DFT results

[DFT (PBE)] NiCrO₃ (space group R3, no. 146): mean atomic volume = 9.5 A^3/atom
[PET-MAD-S 1.6+D3(BJ) (machine-learned potential)] Al2Ga4P3As3 (space group P1), -3% uniaxial strain along [010]: mean atomic volume = 20.9 A^3/atom
[PET-MAD-S 1.6 (machine-learned potential)] hexagonal dicobalt germanide, at p = 8 GPa: mean atomic volume = 10.7 A^3/atom
[DFT (LDA)] ZrSi3O8 (space group P2/m): mean atomic volume = 8.9 A^3/atom
[DFT (PBEsol)] Sr2Pd5Cd5 (space group P-6m2), -1.2% biaxial strain in the (0001) plane: mean atomic volume = 20.4 A^3/atom
[DFT (PBEsol)] HfNbTi₂Si₄ (space group Pmmm, no. 47), at p = 5 GPa: mean atomic volume = 14.8 A^3/atom
[PET-OMat-S (machine-learned potential)] TaNbCN (space group Pmm2, no. 25), uniaxial [010] strain of +3%: mean atomic volume = 11.5 A^3/atom
[EAM (force field)] TaW (space group Cmmm, no. 65): mean atomic volume = 16.8 A^3/atom
[PET-MAD-S 1.6 (machine-learned potential)] LiLa₄CuO₈ (space group Cmmm, no. 65), uniaxial [100] strain of +0.8%: mean atomic volume = 12.9 A^3/atom; vs experiment: unstrained LiLa4CuO8 (Cmmm): volume = 12.96 Å³/atom (diffraction)
[DFT (LDA)] CuIn₂ (space group Cmmm, no. 65): mean atomic volume = 19.2 A^3/atom
[MACE-MPA-0 (machine-learned potential)] SrCaNi₅Zn₅ (space group Cmm2, no. 35), uniaxial [100] strain of +1.5%: mean atomic volume = 16.1 A^3/atom
[DFT (r2SCAN)] ZrSnO4 (space group Pnc2): mean atomic volume = 12.2 A^3/atom